Calculated properties

Task: estimate the PBEsol result for δ-TiH2 (Fm-3m).
Answer: V/N 7 Å³/atom
When it is measured, the volume is 7.42 Å³/atom (diffraction).

Q: What does MEAM (force field) give for PdNi (R-3m) (+1.5% biaxial strain in the (0001) plane)?
A: The V/N is 13 Å³/atom.

Task: estimate the PET-OMat-S (machine-learned potential) result for orthorhombic CoCu3 (Pmm2).
Answer: V/N 12 Å³/atom

Q: What does PBEsol give for monoclinic TaSbO5 (P2/m)?
A: The V/N is 14 Å³/atom.

Q: What does PBEsol give for Sn2F3I (Cmcm) (+0.5% uniaxial strain along [100])?
A: The V/N is 22 Å³/atom.
When unstrained Sn2F3I (Cmcm) is measured, the volume is 22.97 Å³/atom (diffraction).

Task: estimate the MACE-MPA-0 (machine-learned potential) result for Rh5B4 (P63/mmc) (-2% uniaxial strain along [11-20]).
Answer: V/N 11 Å³/atom
In the lab, unstrained Rh5B4 (P63/mmc) shows a volume of 10.72 Å³/atom (diffraction).

Task: estimate the LDA result for monoclinic Ge9Sn2Si (Cm) (under uniaxial strain of +1.5% in the [001] direction).
Answer: V/N 24 Å³/atom

Task: estimate the Stillinger-Weber (force field) result for rhombohedral ordered Cd0.2Zn0.8S (R3m) (biaxial ε∥ = +2.4%, (0001) plane).
Answer: V/N 21 Å³/atom